Calculated properties

- AuCu3-type PuAl3: PBEsol (remark: not the ground state) volume per atom 18.9 Å³/atom
- MgNi2Zn3Si2 (P3m1): r2SCAN volume per atom 13.7 Å³/atom
- LiGaSe2 (P4/nmm), Pccm order with 0% unlike pairs: rev-vdW-DF2 volume per atom 19.9 Å³/atom [experiment: LiGaSe2 (Pna21): volume 22.98 Å³/atom (diffraction)]
- Sn3Br4I2 (P-3m1), +1% biaxial strain in the (0001) plane: r2SCAN+rVV10 volume per atom 36.5 Å³/atom